Simulation summary

Formula & Symmetry & Case & Theory & E$_{form}$ [eV/atom] & experimental value \\
\hline
CsLiIr4Si4 & P4/mmm & - & PBE & -0.58 & - \\
Ti$_2$ZrGe & P4/mmm, No. 123 & - & r2SCAN & -0.60 & - \\
ZrNaAsCl & P4/mmm, No. 123 & - & r²SCAN+rVV10 & -1.38 & - \\
Co$_4$W$_2$Rb$_3$As$_6$ & I4/mmm, No. 139 & spin-unpolarized & r2SCAN & -0.32 & - \\
NbRhSb & Pnma & - & r2SCAN & -0.38 & - \\
Li$_3$NaSiO$_4$ & P1, No. 1 & - & LDA & -2.56 & - \\
Mg$_3$Cu$_2$S$_4$ & R$\bar{3}$m, No. 166 & - & r2SCAN & -1.16 & - \\
RhScSb & F$\bar{4}$3m, No. 216 & - & r2SCAN & -1.05 & - \\
AlScAs$_2$ & I$\bar{4}$2d, No. 122 & - & HSE06+D3 & -0.70 & - \\
Li$_3$KSiO$_4$ & P1, No. 1 & - & r2SCAN & -2.46 & - \\
U$_3$Tl$_{10}$K$_2$O$_{15}$ & Cm, No. 8 & - & r2SCAN & -1.93 & - \\
HgCu & Pm$\bar{3}$m, No. 221 & - & r2SCAN & 0.19 & - \\
Al$_2$Sr$_3$O$_5$Cl$_2$ & I4/mmm, No. 139 & - & r²SCAN+rVV10 & -3.22 & - \\
L21 GaTiNi$_2$ & - & - & r2SCAN & -0.56 & formation enthalpy = -170 kJ/mol, or -0.441 eV per atom (give or take 0.023, by high-temperature direct reaction calorimetry) \\
GaSrC$_3$ & P6/mmm, No. 191 & - & r2SCAN & -0.29 & - \\
Sc$_2$ThSrSi$_2$ & P4/nmm, No. 129 & - & r2SCAN & -0.58 & - \\
BeZnS$_2$ & P3m1, No. 156 & - & r2SCAN & -1.05 & - \\
La2Rh2Ga & P4/mbm & - & r2SCAN & -0.75 & - \\
KVO$_2$(OH)$_2$ (potassium dihydrogen vanadate) & Fdd2, No. 43 & - & r2SCAN & -1.96 & - \\
La3Mg4Ge4 & Immm & - & r2SCAN & -0.67 & - \\
KSb$_4$O$_6$I & P6/mmm, No. 191 & - & r²SCAN+rVV10 & -1.43 & - \\
AcIr4B4 & P42/n & - & PBEsol & -0.53 & - \\
CuSiBS$_4$ & I$\bar{4}$, No. 82 & - & r²SCAN+rVV10 & -0.51 & - \\
VBa$_2$KO$_5$ & Cc, No. 9 & - & r2SCAN & -2.82 & - \\